r2SCAN, of the electrons alone, at long wavelengths gives NbON (#109) a refractive index of 2.825 and a birefringence of 0.104.
LDA, of the electrons alone gives MoMgO₄ (#63) a refractive index of 1.870 and a birefringence of 0.040. Experiment gives MoMgO4 (C2/m) a refractive index of 1.82 (powder, at 589 nm, least principal value, grain immersion in white light).